Simulation summary

Q: What does MACE-MPA-0 (machine-learned potential) give for trigonal AlAs₂In₅Sb₄ (P3m1) ((0001)-plane biaxial strain: +2%, cell clamped out of plane)?
A: The softest optical mode frequency at q = 0 (negative if unstable) is 22.67 1/cm.

Experiment gives unstrained Cu2Se4SnZn (I-42m) a volume of 22.93 Å³/atom (diffraction).
Q: What does LDA give for tetragonal Cu₂Se₄SnZn (I4̄2m) (+1% biaxial strain parallel to (110))?
A: The cell volume per atom is 22.3 Å3/atom.

Q: What does rigid-ion Morse (force field) give for pyrochlore Sc2Si2O7 (Fd-3m) (at 4 GPa)?
A: The softest optical mode frequency at q = 0 (negative if unstable) is -65.73 1/cm.

Task: estimate the r2SCAN+rVV10 result for tetragonal AsCaPd₂Si (I4mm).
Answer: E_form -0.85 eV/atom

Q: What does r2SCAN give for monoclinic BiInSe₃ (P2₁/m)?
A: The cell volume per atom is 28.8 Å3/atom.

Task: estimate the HSE06 result for monoclinic Mg₃SeTe₃Zn (Cm) (-0.75% biaxial strain parallel to (100)) (remark: without LO-TO splitting).
Answer: maximum zone-center phonon frequency (no LO-TO splitting) 291 1/cm

Q: What does PBEsol give for MnPb (P213)?
A: The softest optical mode frequency at q = 0 (negative if unstable) is 42.34 1/cm.

Q: What does HSE06 give for Li2MgTiSe4 (P2/m)?
A: The E_form is -1.33 eV/atom.

Q: What does N12 give for trigonal Ca₃Se₂Te (P3̄m1)?
A: The Debye temperature (elastic) is 295.9 K.

Task: estimate the PBEsol result for orthorhombic Ba₂Bi₃ (Immm) (-2% biaxial strain parallel to (001)).
Answer: density of states within about 0.2 eV of the Fermi energy 0.426 states/eV per atom, strain energy E_s 8.435 meV per atom and mean in-plane normal stress in the tension-positive convention -1.855 GPa

Q: What does PBEsol give for triclinic Mg₅S₂Se₂Te₂Zn (P1)?
A: The incompressibility is 48 GPa.

Task: estimate the HSE06 result for tetragonal LaOSbTa (P4/nmm).
Answer: density of states within about 0.2 eV of the Fermi energy 0.526 states/eV per atom

When Ga2O3 (C2/m) is measured, the refractive index is 1.93. When Ga2O3 (β, C2/m) is measured, the electronic permittivity is 3.53.
Q: What does r2SCAN+D4 give for Rh2O3(II)-type Ga₂O₃?
A: The average electronic part of the relative permittivity is 4.181 and the direction-averaged n(0) is 2.045.

Task: estimate the HSE06 result for tetragonal CrVW (I4mm).
Answer: theoretical VBM–CBM gap 0.00 eV

In experiments on unstrained InSe (P-6m2), a = 4.005, c = 16.64 Å (X-ray diffraction). In experiments on unstrained InSe (rhombohedral, R3m), the density is 5.53 g/cm³.
Q: What does HSE06+D3 give for epsilon-InSe (P6̄m2) ([0001] axis strained uniaxially by +0.8%)?
A: The unit-cell edge length a is 4.027 Å, the unit-cell parameter c is 17.25 Å, the density is 5.314 g/cm³, the mean NN distance is 2.640 Å, the minimum first-shell distance around Se is 2.640 Å and the maximum distance from Se to its first-shell neighbors is 2.640 Å.

Task: estimate the MACE-MPA-0 (machine-learned potential) result for hexagonal AlNi₂Y (P6₃/mmc).
Answer: stiffness matrix element C44 46.73 GPa, isotropic Poisson ratio (VRH) 0.259, longitudinal sound velocity v_l (polycrystalline) 5.103 km s⁻¹, S-wave velocity of the polycrystalline material 2.909 km s⁻¹ and Debye temperature (elastic) 375.2 K

Task: estimate the HSE06 result for Li2ClBr (R-3m).
Answer: theoretical lowest direct bandgap 6.358 eV

In experiments on unstrained AlN (zincblende, F-43m), the band gap is 5.34 eV.
Q: What does PBEsol give for cubic AlN (F4̄3m) (+3% biaxial strain parallel to (001))?
A: The theoretical VBM–CBM gap is 2.85 eV.

Task: estimate the PET-MAD-S 1.6 (machine-learned potential) result for orthorhombic GaGeMg₂ (Amm2).
Answer: E_form -0.19 eV/atom

Task: estimate the HISS result for rhombohedral SbSc₂Sn (R3̄m) (lattice parameters set to Sc₂SnAs values).
Answer: density of states within about 0.2 eV of the Fermi energy 0.266 states/eV per atom and ⟨v_F⟩ 7.842 10⁵ m/s

Task: estimate the PBEsol result for Cd2Cu4S3Se3 (P3m1).
Answer: softest optical mode frequency at q = 0 (negative if unstable) 23.12 1/cm

Task: estimate the HSE06 result for tetragonal BGaP₂ (P4̄m2) ([100] axis strained uniaxially by +0.8%).
Answer: theoretical lowest direct bandgap 1.424 eV

Task: estimate the PET-OMat-S (machine-learned potential) result for Ti5MoAu2 (P-4m2).
Answer: E_form -0.31 eV/atom

Task: estimate the r2SCAN result for tetragonal Al₂CuKSe₄ (I4̄).
Answer: directionally averaged hole effective mass (harmonic mean) 1.534 m0